Simulation summary

Within r2SCANh, of the electrons alone, at long wavelengths, tetragonal barium calcium titanium oxide BaCaTi2O6 [I4mm] is found to have a double refraction of 0.107 and a real part of the refractive index of 2.199.
ZnGaPS [R3m] was studied in r2SCAN, of the electrons alone, at long wavelengths, where its double refraction equals 0.061 and its real part of the refractive index equals 2.694.
NaCaBe2(BO3)2F [Cc] was studied in r2SCANh, of the electrons alone, at long wavelengths, where its double refraction equals 0.075 and its real part of the refractive index equals 1.582.
Within HSE06, of the electrons alone, at long wavelengths, orthorhombic strontium lanthanum oxide Sr2La2O5 [Cmcm] is found to have a double refraction of 0.070 and a real part of the refractive index of 1.912.
Within HSE06, on the structure from r2SCAN+U, of the electrons alone, at long wavelengths, orthorhombic Mn2SiO4 [Pnma] is found to have a double refraction of 0.041 and a real part of the refractive index of 1.802. Measurements on it find a size of the birefringence of 0.0423 (at 589 nm, immersion) and a refractive index of 1.786 (tephroite, at 589 nm).
orthorhombic sodium aluminum oxide Na5AlO4 [Pbca] was studied in r2SCAN0, of the electrons alone, at long wavelengths, where its double refraction equals 0.016 and its real part of the refractive index equals 1.544.
tetradymite (Bi2Te2S) was studied in r2SCAN, of the electrons alone, at long wavelengths, where its double refraction equals 0.950 and its real part of the refractive index equals 4.211.
Ga2Al4O9 [C2/m] was studied in r2SCANh, of the electrons alone, at long wavelengths, where its double refraction equals 0.027 and its real part of the refractive index equals 1.767.